Ti4RuPt (No. 123) / DFT (PBEsol) / calculated electronic band gap: 0.0 eV
BaEu2Cu6Al3 (C2/m), +2.4% biaxial strain in the (010) plane / HSE12s / calculated electronic band gap: 0.0 eV
C40 CrSi2, -1.5% biaxial strain parallel to (0001) / hybrid DFT (HSE06) / calculated electronic band gap: 1.4 eV; vs observed: unstrained CrSi2 (P6222): band gap 0.35 eV
CdPb4Se5 (No. 139) / HSE12s / calculated electronic band gap: 0.8 eV